First-principles data

FeTe (iron monotelluride) (space group Cmme, no. 67), (001) in-plane biaxial strain of +2.4% by DFT (LDA) → total magnetic moment per atom 0.00 Bohr magnetons per atom
ZrWGe4 (space group P2, no. 3), (001) in-plane biaxial strain of +0.5% by DFT-PBE → longest center-to-vertex distance in the W coordination polyhedron 2.944 Å, strain along the (001) plane normal -0.251 %
Mg5Zn2O7 (space group I4/mmm), +2.4% uniaxial strain along [001], other dimensions held by DFT-PBE → avg. NN distance r_NN 2.139 Å, shortest center-to-vertex distance in the Mg coordination polyhedron 2.139 Å, longest center-to-vertex distance in the Mg coordination polyhedron 2.184 Å
Na2PtH6 (space group Fm-3m, no. 225), (001) in-plane biaxial strain of +1% by GW (G₀W₀@PBE) → calculated E_g^dir 6.598 eV
TiWO5 (space group Pmn2_1, no. 31), (100) in-plane biaxial strain of -0.75% by DFT-PBE → reciprocal of the direction-averaged inverse hole effective mass 2.246 mₑ, strain energy per atom 1.326 meV atom⁻¹, mean in-plane stress (negative in compression) -1.818 GPa
Mo2Ir2NiSi4 (space group P3m1, no. 156) by MACE-MPA-0 (machine-learned potential) → lowest optical phonon frequency at Γ (imaginary shown as negative) 27.76 cm-1
LiBeP (space group P4/nmm, no. 129) by PBE+D3(BJ) → G_H 50.43 GPa, Hill-averaged Young's modulus 122.4 GPa, elastic tensor component C11 196.1 GPa, elastic tensor component C12 7.44 GPa, elastic tensor component C13 26.87 GPa
WSSe (space group R3m, no. 160) by PBE+D3(BJ) → calculated band gap E_g 0.83 eV [experimental value: WSSe (R3m): optical gap 1.77 eV (film, 1 layer, 295 K, micro-photoluminescence peak)]
Ti3Nb3SnSb (space group R3, no. 146), keeping the Zr3Nb3SnSb lattice by DFT-PBE → density of states within about 0.2 eV of the Fermi energy 1.573 states/eV per atom
LiFePO4 (lithium ferrophosphate) (space group I-4, no. 82), ferromagnetic by DFT-PBEsol → largest atomic spin magnetic moment 3.473 Bohr magnetons [experimental value: LiFePO4 (olivine, Pnma): ordered moment 3.93 μB (single crystal, for Fe, 10 K, single-crystal neutron diffraction)]
CoNiGeSi (space group P2_1, no. 4), (010) in-plane biaxial strain of -1.5%, no out-of-plane cell relaxation by DFT (LDA) → density of states within about 0.2 eV of the Fermi energy 0.458 states/eV per atom
InGaNAs (space group P3m1, no. 156), +1.2% uniaxial strain parallel to [0001] by DFT-PBEsol → cell length a 3.741 Å, c-axis length 6.262 Å, volumetric mass density 5.984 g cm⁻³, avg. NN distance r_NN 2.135 Å, shortest center-to-vertex distance in the N coordination polyhedron 1.951 Å, longest center-to-vertex distance in the N coordination polyhedron 1.951 Å
Ga3AsP2O12 (space group C2, no. 5), (100) in-plane biaxial strain of -0.8% by DFT-r2SCAN → total (electronic + ionic) dielectric constant 5.7
LuPtBi (space group P4/nmm, no. 129) by DFT-PBEsol (remark: doubtful) → density of states within about 0.4 eV of the Fermi energy 0.392 states/eV per atom
Si2GeN4 (space group P2_1/m, no. 11) by DFT-PBEsol → atomic volume 11.1 Å^3/atom
Al4P2AsSb (space group Pmm2, no. 25), at 4 GPa by DFT-PBEsol → lowest optical phonon frequency at Γ (imaginary shown as negative) 60.69 cm-1
Ag3Sb (space group Pmm2), +1.5% biaxial strain in the (001) plane by DFT-r2SCAN → cell length a 3.284 Å, lattice constant b 4.777 Å, c-axis length 5.071 Å, volumetric mass density 9.295 g cm⁻³, avg. NN distance r_NN 2.932 Å, shortest center-to-vertex distance in the Sb coordination polyhedron 2.968 Å [experimental value: Ag3Sb (Pmm2): a = 3.008, b = 4.828, c = 5.214 Å (diffraction, on the paper's own axes); unstrained Ag3Sb (dyscrasite, Pmm2): density 9.74 g/cm³]
Ti3VC2N2 (space group R-3m, no. 166), +1.6% uniaxial strain parallel to [0001] by PW91 → density of states within about 0.2 eV of the Fermi energy 0.410 states/eV per atom
InGaAl2O6 (space group Cm, no. 8) by PBE+D3 → calculated E_g^dir 2.177 eV
NbWO4 (space group Cmmm) by DFT (LDA) → density of states within about 0.2 eV of the Fermi energy 0.473 states/eV per atom
Li2Ag4O3 (space group P-3m1, no. 164) by r²SCAN+D3(BJ) → density of states within about 0.2 eV of the Fermi energy 0.451 states/eV per atom
Pb2ZrTiO6 (lead zirconate titanate 50/50) (space group P4mm, no. 99) by r²SCAN+rVV10 → elastic tensor component C33 126.4 GPa, elastic tensor component C44 37.89 GPa, isotropic Poisson ratio (VRH) 0.313, polycrystalline longitudinal elastic wave velocity v_l 4.925 km s⁻¹, speed of sound (shear waves, polycrystal) 2.569 km s⁻¹, θ_D from the mean sound velocity 358.7 K
HfSiSe (hafnium silicon selenide) (space group P4/nmm, no. 129), (001) in-plane biaxial strain of -2% by DFT-r2SCAN (remark: doubtful: it relaxed to a cell whose proportions differ from the given one's by over 8%) → lowest optical phonon frequency at Γ (imaginary shown as negative) 77.88 cm-1
SrCdOTe (space group Cmcm, no. 63) by revPBE+D3(BJ) → CBM effective mass 0.11 mₑ
Rb2Ca2AsSb (space group P4mm, no. 99), (001) in-plane biaxial strain of +0.5% by PBEsol+D3(BJ) → atomic volume 34.9 Å^3/atom
Ta2O5 (tantalum(V) oxide) (space group Cmmm, no. 65) by RPBE → calculated E_g^dir 2.748 eV [experimental value: Ta2O5 (Amm2): band gap 4.0 eV (powder, diffuse reflectance)]
FeCoNi (space group P3m1, no. 156) by DFT-PBE → density of states within about 0.2 eV of the Fermi energy 1.238 states/eV per atom, Fermi-surface average of v_F 2.427 10⁵ m/s, near-E_F spin polarization -72.71 %, largest atomic spin magnetic moment 2.499 Bohr magnetons
SnSi2 (space group P3m1, no. 156) by DFT-PBE (remark: doubtful: the gap is so narrow that the bands may be crossed or inverted) → calculated band gap E_g 0.03 eV
In2AlGaO6 (space group R3, no. 146), (0001) in-plane biaxial strain of +2.4% by r²SCAN0 → calculated E_g^dir 4.814 eV
Mo2Se3Te (space group P-3m1, no. 164) by PET-OMat-S+D3(BJ) (machine-learned potential) → formation energy from the elements -0.56 eV/atom
Li (metallic lithium) (space group Fm-3m, no. 225), (111) in-plane biaxial strain of +1% by MS2 → density of states within about 0.2 eV of the Fermi energy 0.478 states/eV per atom, Fermi-surface average of v_F 8.219 10⁵ m/s, strain energy per atom 0.495 meV atom⁻¹, mean in-plane stress (negative in compression) 0.334 GPa
WZrS4, freestanding sheet, uniaxial strain ε_yy = +0.5%, y in-plane and ⊥ shortest lattice vector by DFT-PBE → density of states within about 0.2 eV of the Fermi energy 0.577 states/eV per atom, strain energy per atom 0.149 meV atom⁻¹, uniaxial stress as force per unit width (positive for tension) 0.441 N/m